First-principles data

LDA run on tetragonal silver calcium tin sulfide (Ag2CaSnS4) in #121 finished: volume = 24.2 Å³ per atom
HSE03 run on tetragonal MnKF2Cl2 in #123 finished: volume = 20.4 Å³ per atom
SevenNet-0 (machine-learned potential) run on PbSbO2I in I4mm finished: volume = 22.0 Å³ per atom
PET-OMAD-S (machine-learned potential) run on orthorhombic MgCd2S2Se in #44 finished: volume = 25.1 Å³ per atom
rMS-RPBEl run on cubic tantalum silicide (TaSi) in #198 finished: volume = 15.7 Å³ per atom
r²SCAN run on α-boron in #166, [11-20] axis strained uniaxially by +1.5% finished: volume = 7.3 Å³ per atom [experiment: unstrained B (R-3m): volume 7.32 Å³/atom (diffraction)]
r²SCAN run on YAl2InO6 in R-3 finished: volume = 12.1 Å³ per atom
PET-MAD-S 1.6+D3(BJ) (machine-learned potential) run on rhombohedral CdAt2 in #166, under 0.5 GPa finished: volume = 36.6 Å³ per atom
HSE06 run on cubic Ca-Mg-Zn-Al compound CaMgZnAl in #216, under 1.5 GPa finished: volume = 20.8 Å³ per atom
SevenNet-l3i5 (machine-learned potential) run on monoclinic lanthanum yttrium thallium selenide (La2YTl3Se6) in #12 finished: volume = 31.8 Å³ per atom
r2SCAN+SOC run on orthorhombic Y-Ir-Cu compound Y2Ir2Cu in #71 finished: volume = 19.5 Å³ per atom
PET-OMat-S (machine-learned potential) run on tetragonal titanium niobium silicide (Ti2NbSi2) in #127, [110] axis strained uniaxially by +1.5% finished: volume = 15.7 Å³ per atom
optB88-vdW run on cubic boron nitride, [001] axis strained uniaxially by -1.2% finished: volume = 5.9 Å³ per atom [experiment: unstrained BN (F-43m): volume 5.91 Å³/atom (diffraction)]
HSE06 run on orthorhombic barium lead fluoride (Ba2PbF6) in #71, +1.6% biaxial strain parallel to (010) finished: volume = 19.5 Å³ per atom
HSE06 run on tetragonal Cu-Sn compound Cu4Sn in #87 finished: volume = 13.9 Å³ per atom
MACE-MPA-0+D3(BJ) (machine-learned potential) run on SrCaNI in P-3m1, -0.5% biaxial strain in the (0001) plane finished: volume = 24.0 Å³ per atom